Calculated properties

| Crystal | Symmetry | Case | Functional | Remark | Result | expt. |
|---|---|---|---|---|---|---|
| La4Ge2SSe | P2/m | - | r²SCAN | - | N(E) within ~0.4 eV of E_F 0.432 states/eV per atom | - |
| TiMnPt2 | P4/mmm | - | PBEsol | - | Hill-averaged Poisson ratio 0.272; aggregate compressional wave velocity V_P 4.943 km/s; polycrystalline shear wave velocity 2.768 km/s; Θ_D (elastic) 378.9 K | - |
| Pb2TiTaO6 | P4/mmm | - | PET-OMat-S (machine-learned potential) | without LO-TO splitting | top zone-centre optical mode 608 cm⁻¹ | - |
| Pb3Cd2Te5 | R-3m | - | r²SCAN | doubtful: the gap is so narrow that the bands may be inverted | electron effective mass 0.15 m_0 | - |
| selenium(IV) oxide | P2_12_12_1 | +2.4% [100]/[001] shear strain | MGGAC | - | theoretical electronic band gap 4.2 eV | - |
| BaZrP2 | P4/nmm | - | PET-OMat-S (machine-learned potential) | - | elastic stiffness coefficient c11 39.80 GPa; elastic stiffness coefficient c12 103.5 GPa; elastic stiffness coefficient c13 26.35 GPa; elastic stiffness coefficient c33 75.78 GPa; elastic stiffness coefficient c44 14.94 GPa | - |
| Be2Zn2S3Se | P3m1 | - | PET-MAD-S 1.6 (machine-learned potential) | - | V/N 18 Å3/atom | - |
| BaCd2 | P6/mmm | - | PBEsol | without LO-TO splitting | top zone-centre optical mode 111 cm⁻¹ | - |
| orthorhombic inverse perovskite Sr3SiO | - | +2.4% (001) biaxial strain, out-of-plane dimension fixed | PBEsol | - | theoretical smallest valence-to-conduction band gap at the same k-point 0.350 eV | unstrained Sr3SiO (Pnma): band gap 0.84 eV (powder, diffuse reflectance) |
| LaScNb2Si2 | Ima2 | - | r²SCAN | - | V/N 21 Å3/atom | - |
| HfSe | Cmcm | - | PBEsol | - | E_form -1.2 eV/atom | - |
| V2OH2F2 | C2/c | - | optB88-vdW | - | electron effective mass 2.35 m_0 | - |
| In4AlAsSb4 | R3m | -1.5% biaxial strain in the (0001) plane | r2SCANh | - | theoretical electronic band gap 0.2 eV | - |
| Pd2Cu5 | C2/c | - | PBEsol | - | E_form -0.1 eV/atom | - |
| 3C-silicon carbide | F-43m | - | PBE0 | - | theoretical smallest valence-to-conduction band gap at the same k-point 6.553 eV | smallest direct gap 6.0 eV (cubic, 300 K) |
| Ge7Si6C | R3m | under 12 GPa pressure | r²SCAN | - | lattice parameter along the a axis 3.690 angstrom; c-axis lattice parameter 63.79 angstrom; mass per unit volume 4.562 g/cm³; average nearest-neighbor distance ⟨d_NN⟩ 2.222 angstrom; shortest C nearest-neighbour distance 1.867 angstrom; maximum distance from C to its first-shell neighbors 1.867 angstrom | - |